Calculated properties

With PET-OMAD-S (machine-learned potential), we obtain for wurtzite ZnS (P63mc) an average lattice thermal conductivity at room temperature of 42.96 W/mK, an in-plane (⊥ c) lattice thermal conductivity at room temperature of 42.17 W/mK, a κL along the c axis at room temperature of 44.54 W/mK and a κl,avg (300 K, no isotope scattering) of 48.97 W/mK. Experiment gives ZnS (F-43m) a thermal conductivity of 27 W/(m K) (m-ZnS grade). Experiment gives ZnS (phase not stated) a thermal conductivity of 27 W/(m K) (grade ZnS(m)). Experiment gives ZnS (wurtzite, P63mc) a thermal conductivity of 27 W/(m K) (in the basal plane).
Calculations on antifluorite dipotassium selenide (P = 4 GPa) with PET-OMAD-S+D3(BJ) (machine-learned potential) yield an average lattice thermal conductivity at room temperature of 5.043 W/mK and a κl,avg (300 K, no isotope scattering) of 5.115 W/mK.
Calculations on beta-trisilicon tetranitride (#176) (initially P63/m) with PET-OMat-S (machine-learned potential) yield an average lattice thermal conductivity at room temperature of 153.2 W/mK, an in-plane (⊥ c) lattice thermal conductivity at room temperature of 107.0 W/mK, a κL along the c axis at room temperature of 245.4 W/mK and a κl,avg (300 K, no isotope scattering) of 160.0 W/mK. Experimentally, it has a thermal conductivity of 30 W/(m K) (ceramic, hot-pressed, average of commercial grades), a thermal conductivity of 69 W/(m K) (in the basal plane, 300 K) and a thermal conductivity of 180 W/(m K) (β, along c, from thermal diffusivity).
Calculations on aluminium nitride (+1.5% uniaxial deformation along [1-100]) with PET-MAD-S 1.6 (machine-learned potential) yield an average lattice thermal conductivity at room temperature of 261.6 W/mK, an in-plane (⊥ c) lattice thermal conductivity at room temperature of 262.9 W/mK, a κL along the c axis at room temperature of 259.0 W/mK and a κl,avg (300 K, no isotope scattering) of 261.9 W/mK. In experiments on unstrained AlN (P63mc), the thermal conductivity is 180 W/(m K) (substrate ceramic), the thermal conductivity is 285 W/(m K) (300 K) and the thermal conductivity is 316 W/(m K) (single crystal, 295 K).
With PET-MAD-S 1.6+D3(BJ) (machine-learned potential), we obtain for defect chalcopyrite zinc gallium sulfide an average lattice thermal conductivity at room temperature of 13.90 W/mK, an in-plane (⊥ c) lattice thermal conductivity at room temperature of 12.79 W/mK, a κL along the c axis at room temperature of 16.13 W/mK and a κl,avg (300 K, no isotope scattering) of 14.38 W/mK.
With PBEsol, we obtain for rock-salt BaS (Fm-3m) an average lattice thermal conductivity at room temperature of 7.429 W/mK and a κl,avg (300 K, no isotope scattering) of 7.469 W/mK.
With PET-OMAD-S+D3(BJ) (machine-learned potential), we obtain for wurtzite GeC (P63mc) an average lattice thermal conductivity at room temperature of 261.9 W/mK, an in-plane (⊥ c) lattice thermal conductivity at room temperature of 271.9 W/mK, a κL along the c axis at room temperature of 241.9 W/mK and a κl,avg (300 K, no isotope scattering) of 912.7 W/mK.
With PET-OMAD-S (machine-learned potential), we obtain for wurtzite MgS (P63mc) an average lattice thermal conductivity at room temperature of 26.54 W/mK, an in-plane (⊥ c) lattice thermal conductivity at room temperature of 25.87 W/mK, a κL along the c axis at room temperature of 27.87 W/mK and a κl,avg (300 K, no isotope scattering) of 27.60 W/mK.
With PET-OMat-S (machine-learned potential), we obtain for cubic boron monoarsenide (#216) an average lattice thermal conductivity at room temperature of 1020 W/mK and a κl,avg (300 K, no isotope scattering) of 1149 W/mK. Measurements on it find a thermal conductivity of 1160 W/(m K) (295 K, time-domain thermoreflectance).
With PET-OMat-S (machine-learned potential), we obtain for Sc2AlN3 (P-3m1) (+2% biaxial strain in the (10-10) plane) an average lattice thermal conductivity at room temperature of 11.27 W/mK, an in-plane (⊥ c) lattice thermal conductivity at room temperature of 11.05 W/mK, a κL along the c axis at room temperature of 11.71 W/mK and a κl,avg (300 K, no isotope scattering) of 11.27 W/mK.
Calculations on alpha-quartz silicon(IV) oxide (-1% (0001) biaxial strain) with PET-OMat-S (machine-learned potential) yield an average lattice thermal conductivity at room temperature of 6.510 W/mK, an in-plane (⊥ c) lattice thermal conductivity at room temperature of 4.924 W/mK, a κL along the c axis at room temperature of 9.680 W/mK and a κl,avg (300 K, no isotope scattering) of 6.525 W/mK. In experiments on unstrained SiO2 (low-quartz, P3121), the thermal conductivity is 7.6 W/(m K) (298 K, average over crystal directions). In experiments on unstrained SiO2 (quartz, P3121), the thermal conductivity is 13 W/(m K) (single crystal, along c, approximate value). In experiments on unstrained SiO2 (α-quartz, P3121), the thermal conductivity is 6.8 W/(m K) (single crystal, in the basal plane, 273 K).
Calculations on ScInN2 (P-4m2) (+2.4% uniaxial strain along [001]) with PET-MAD-S 1.6 (machine-learned potential) yield an average lattice thermal conductivity at room temperature of 62.91 W/mK, an in-plane (⊥ c) lattice thermal conductivity at room temperature of 71.76 W/mK, a κL along the c axis at room temperature of 45.22 W/mK and a κl,avg (300 K, no isotope scattering) of 63.22 W/mK.
With PET-OMAD-S+D3(BJ) (machine-learned potential), we obtain for ordered Mg0.5Cd0.5S (#156) (+1.5% uniaxial deformation along [0001]) an average lattice thermal conductivity at room temperature of 9.908 W/mK, an in-plane (⊥ c) lattice thermal conductivity at room temperature of 10.63 W/mK, a κL along the c axis at room temperature of 8.453 W/mK and a κl,avg (300 K, no isotope scattering) of 10.20 W/mK.
With PET-MAD-S 1.6 (machine-learned potential), we obtain for Zn2CaP2 (#164) an average lattice thermal conductivity at room temperature of 6.420 W/mK, an in-plane (⊥ c) lattice thermal conductivity at room temperature of 7.039 W/mK, a κL along the c axis at room temperature of 5.183 W/mK and a κl,avg (300 K, no isotope scattering) of 6.675 W/mK. When it is measured, the thermal conductivity is 3.3 W/(m K) (295 K, experimental lattice thermal conductivity).
With PET-OMat-S (machine-learned potential), we obtain for alpha-calcium difluoride (+1.5% (001) biaxial strain) an average lattice thermal conductivity at room temperature of 5.109 W/mK, an in-plane (⊥ c) lattice thermal conductivity at room temperature of 4.970 W/mK, a κL along the c axis at room temperature of 5.388 W/mK and a κl,avg (300 K, no isotope scattering) of 5.122 W/mK. In the lab, unstrained CaF2 (Fm-3m) shows a thermal conductivity of 9.71 W/(m K) (298 K) and a thermal conductivity of 9.7 W/(m K). In the lab, unstrained CaF2 (fluorite, Fm-3m) shows a thermal conductivity of 9.7 W/(m K) (300 K).
Calculations on ordered Ge0.25Si0.75 (#115) (+1.5% [110]/[001] shear strain) with PET-MAD-S 1.6 (machine-learned potential) yield an average lattice thermal conductivity at room temperature of 84.54 W/mK, an in-plane (⊥ c) lattice thermal conductivity at room temperature of 90.20 W/mK, a κL along the c axis at room temperature of 73.22 W/mK and a κl,avg (300 K, no isotope scattering) of 94.39 W/mK. As measured, Ge0.25Si0.75 (alloy, amorphous) has a thermal conductivity of 0.76 W/(m K) (298 K, sputtered film, out-of-plane) and a thermal conductivity of 0.76 W/(m K) (298 K, cross-plane, sputtered film).